Simulation summary

| formula | symmetry | method | bulk modulus K [GPa] | observed |
|---|---|---|---|---|
| orthorhombic SnO2 | Pbca | r2SCAN+rVV10 | 186 | SnO2 (P42/mnm): bulk modulus 212.3 GPa (single crystal, 298 K, ultrasonic pulse superposition) |
| orthorhombic Ir6ZnGa2Al3 | Immm | r2SCAN meta-GGA | 250 | - |
| trigonal RbTi5N6 | P-3m1 | r2SCAN meta-GGA | 208 | - |
| Be3Al2C3 | Cm | r2SCAN meta-GGA | 178 | - |
| orthorhombic Ti2TaFe6AlSi2 | Immm | r2SCAN+rVV10 | 249 | - |
| monoclinic Ag4Au4In | C2/m | r2SCAN meta-GGA | 119 | - |
| tetragonal BiCuI4 | P4122 | r2SCAN meta-GGA | 18 | - |
| triclinic GdAl23GeSi5O48 | P1 | r2SCAN meta-GGA | 197 | - |